Calculated properties

ZnHgBeS3 (P3m1)
functional: LDA
ΔHf: -0.70 eV atom⁻¹

SrPt3Si2 (P6/mmm)
functional: rSCAN
ΔHf: -0.87 eV atom⁻¹

Zn2Mg2CdSe5 (R3m)
functional: SevenNet-l3i5 (machine-learned potential)
bulk elastic modulus: 47 GPa

Ca2H2O2ClBr (P3m1)
functional: AM05
calculated lowest direct band-gap energy E_dir: 4.508 eV

MgAs2O6 (P-31m)
functional: GGA-PBEsol
cell volume per atom: 10.1 Å³ per atom

monoclinic wolframite-type copper(II) tungstate (P2/c)
functional: LDA
remark: not the ground state
density of states within about 0.4 eV of the Fermi energy: 0.326 states/eV per atom
near-EF spin polarization: -18.54 %
largest local spin magnetic moment μ_spin: 0.484 Bohr magnetons
lab value: CuWO4 (P-1): ordered moment 0.67 μB (for Cu)

Zn2AgCu3Y (Fmm2)
functional: r²SCAN
mean nearest-neighbour (NN) distance of silver for a coordination number of 11: 2.776 Å

Cs2LiTlCl6 (Fm-3m), +0.5% biaxial strain in the (001) plane
functional: GGA-PBEsol
cell volume per atom: 27.7 Å³ per atom

L10 IrV (P4/mmm), +5.4% shear, axes [110] and [001]
functional: PBEsol+D3(BJ)-ATM
remark: without LO-TO splitting
maximum zone-center phonon frequency (no LO-TO splitting): 275 1/cm

RhAgTl2H6 (P-3m1)
functional: WC
cell volume per atom: 13.3 Å³ per atom

CdAgAu2 (P4/mmm)
functional: WC
density of states within about 0.4 eV of the Fermi energy: 0.291 states/eV per atom

CdMgGe2As4 (I-4), +1% [100] uniaxial strain
functional: PBE0
calculated lowest direct band-gap energy E_dir: 1.618 eV
E_strained − E_unstrained: 0.475 meV per atom
σ_uniaxial (tensile > 0): 0.617 GPa

ZnNiSc2 (Cmmm)
functional: HSE
density of states within about 0.4 eV of the Fermi energy: 0.501 states/eV per atom

W3NbTa (I4mm)
functional: GGA-PBEsol
intrinsic resistivity at 300 K: 4.5 μΩ cm

Zn3SnSe2STe (Cm)
functional: HSE
theoretical density: 5.098 g cm⁻³
average nearest-neighbor distance: 2.488 Å
cell parameter a: 8.109 Å
unit cell dimension b: 8.455 Å
unit cell dimension c: 6.068 Å
lattice parameter β (conventional cell): 97.92 deg

BiRbTe2 (R-3m)
functional: vdW-DF2
hole eff. mass (directional harmonic avg.): 0.875 m₀

BaH2CdO2Cl2 (P3m1)
functional: MACE-MPA-0 (machine-learned potential)
lowest q = 0 optical phonon frequency ν_opt (minus sign if imaginary): 31.92 1/cm

Ga2In2S3Se (Cm), (100) in-plane biaxial strain of +1%
functional: r²SCAN+D3(BJ)
lowest q = 0 optical phonon frequency ν_opt (minus sign if imaginary): 53.87 1/cm

NaRbTeCl6 (P312), -3.6% axial strain along [1-100] at fixed cross-section
functional: DD-RSH-CAM
calculated lowest direct band-gap energy E_dir: 5.433 eV

PbMg2SiAs4 (I-4)
functional: CAM-B3LYP
bulk elastic modulus: 58 GPa

AlGaN2 (P4/mmm), (100) in-plane biaxial strain of -1%
functional: HSE
calculated lowest direct band-gap energy E_dir: 3.697 eV

Al7Pt (Fm-3m)
functional: r²SCAN
ΔHf: -0.26 eV atom⁻¹

CdO (Cmc21)
functional: r²SCAN
theoretical density: 6.473 g cm⁻³
average nearest-neighbor distance: 2.200 Å
mean nearest-neighbour (NN) distance of oxygen for a coordination number of 4: 2.207 Å
lab value: CdO (cubic, Fm-3m): density 8150 kg/m³ (298 K)

Ge3SiO8 (Pmmm)
functional: r²SCAN
cell volume per atom: 9.0 Å³ per atom

CsAgTe (P63/mmc)
functional: r²SCAN
remark: without LO-TO splitting
maximum zone-center phonon frequency (no LO-TO splitting): 126 1/cm

Li2RbAs (R3m)
functional: GGA-PBEsol
remark: without LO-TO splitting
maximum zone-center phonon frequency (no LO-TO splitting): 434 1/cm

ScZrRh2 (Fm-3m)
functional: SG4
remark: without LO-TO splitting
maximum zone-center phonon frequency (no LO-TO splitting): 248 1/cm

InHg2CuS4 (Cm)
functional: GGA-PBEsol
Voigt–Reuss–Hill shear modulus: 19.79 GPa
Young's modulus (Voigt–Reuss–Hill average): 53.80 GPa
Voigt-Reuss-Hill Poisson ratio ν_VRH: 0.359
isotropic aggregate VP: 3.750 km s⁻¹
polycrystalline transverse sound velocity: 1.757 km s⁻¹
ΘD (elastic): 207.3 K

GaZn2Au6Hf3 (Immm)
functional: vdW-DF-cx
density of states within about 0.4 eV of the Fermi energy: 0.333 states/eV per atom

YNi2Ge (P63/mmc)
functional: SevenNet-0 (machine-learned potential)
cell volume per atom: 16.2 Å³ per atom

PbHfO3 (lead hafnate) (R3c)
functional: PET-OMAD-S (machine-learned potential)
Voigt–Reuss–Hill shear modulus: 61.11 GPa
Young's modulus (Voigt–Reuss–Hill average): 157.0 GPa
elastic stiffness constant C11: 229.4 GPa
elastic stiffness constant C12: 104.9 GPa
elastic stiffness constant C13: 66.72 GPa
elastic stiffness constant C33: 176.9 GPa

HgPb5Se6 (C2/m)
functional: PET-MAD-S 1.6 (machine-learned potential)
ΔHf: -0.58 eV atom⁻¹